PET-OMat-S+D3(BJ) (machine-learned potential) predicts that BaKSb in F-43m has a polycrystalline longitudinal sound velocity of 2.728 km s⁻¹, a transverse sound velocity vt of the polycrystalline aggregate of 1.363 km s⁻¹ and a Debye temperature from elastic constants of 127.5 K.
PBEsol gives Ca3STe2 in I4/mmm a Debye temperature from elastic constants of 290.9 K.
HSE06 gives Zn2CoZr3 in P4/mmm (remark: not the ground state; doubtful) a formation enthalpy of -0.16 eV per atom.
r2SCAN predicts that AlGa2Ir3 in P4/mmm has an intrinsic resistivity at 300 K of 11.4 uOhm cm.
r2SCAN predicts that TiB3N4 in Pm has a V/N of 7.8 Å^3/atom.
PBEsol gives Sr4PBiO in I4mm (remark: without LO-TO splitting) an ω_max(Γ) of 317 cm-1.
PBEsol predicts that half-Heusler IrZrAs has a V/N of 18.8 Å^3/atom.
WC gives Al2In4PAs5 in P3m1 (remark: doubtful: it includes the strain energy of another functional's geometry) a formation enthalpy of -0.28 eV per atom.
HSE06+BSE predicts that TiLa2CaO6 in R3 (remark: doubtful) has an Eb (lowest direct exciton) of 0.878 eV, an energy of the lowest optically active exciton of 4.492 eV and a refractive index at 589 nm including excitonic effects of 2.232.
optB88-vdW gives GaInCdSiO6 in R3 a mh* (harmonic average over directions) of 2.420 m_e and a ΔE_mix vs. R3 CdIn2SiO6 and R3 CdGa2SiO6 of -17.97 meV/atom.
evGW0@r²SCAN predicts that OII-HfO2 has a calculated smallest direct gap of 4.976 eV. Measurements on HfO2 (monoclinic, P21/c) find a smallest direct gap of 5.61 eV (powder, 300 K, diffuse reflectance).
PET-OMAD-S (machine-learned potential) predicts that TlPbTeI in R3m has a lowest zone-center optical phonon frequency (negative if imaginary) of 44.06 cm-1.
PBEsol gives tetragonal BaTiO3 in P4mm (-0.8% biaxial strain in the (110) plane) (remark: without LO-TO splitting) an ω_max(Γ) of 512 cm-1. In experiments on unstrained BaTiO3 (tetragonal perovskite, P4mm), the highest zone-centre phonon is 520 cm⁻¹ (powder, 300 K, Raman spectroscopy).
HSE06 gives Hf6TeSe3 in Amm2 a calculated energy gap of 0.00 eV.
PBEsol predicts that Ga2AuAgSe4 in I-4 (remark: without LO-TO splitting) has an ω_max(Γ) of 235 cm-1.
SevenNet-l3i5 (machine-learned potential) predicts that Zn2HgBeTe4 in P-4m2 has a K0 of 43 GPa.
PBEsol gives CrB in Cmcm a V/N of 8.1 Å^3/atom. In the lab, it shows a volume of 8.55 Å³/atom (diffraction).
PBEsol predicts that HfTiSn in I4mm has an elastic stiffness coefficient c44 of 91.72 GPa, a Drude plasma energy ħω_p averaged over directions of 2.506 eV, an intraband plasma energy for polarisation parallel to the basal plane of 2.133 eV, a bare c-axis plasma frequency ωp,c of 3.122 eV, an orientation-averaged ρλ product of 23.89 10⁻¹⁶ Ω m² and a ρλ figure of merit for basal-plane transport of 32.74 10⁻¹⁶ Ω m².
MACE-MPA-0 (machine-learned potential) gives Cr4MnNiSe8 in F-43m a K0 of 72 GPa.
HISS gives GaInCu2S4 in I-4 (remark: without LO-TO splitting) an ω_max(Γ) of 362 cm-1.
r2SCAN gives TiSi3C4 in P-4m2 (at 4 GPa) a unit-cell parameter a of 3.112 Å, a cell length c of 8.939 Å, a density of 3.456 g/cm^3, a mean nearest-neighbor separation of 1.896 Å, a shortest Ti nearest-neighbour distance of 2.007 Å and a longest Ti–X distance (X = first-shell neighbor) of 2.007 Å.
MS0 gives Al5As3Sb2 in R3m (remark: doubtful: it includes the strain energy of another functional's geometry) a formation enthalpy of -0.45 eV per atom.
HSEsol gives Zn2Ag2Y in I4/mmm (-2.4% biaxial strain parallel to (110)) a calculated energy gap of 0.00 eV.
PBEsol gives ZnMg3S3Te in Pm a mh* (harmonic average over directions) of 0.378 m_e, a Voigt–Reuss–Hill shear modulus of 17.62 GPa, a Hill-averaged Young's modulus of 47.69 GPa, a νH of 0.353 and a polycrystalline longitudinal sound velocity of 4.971 km s⁻¹.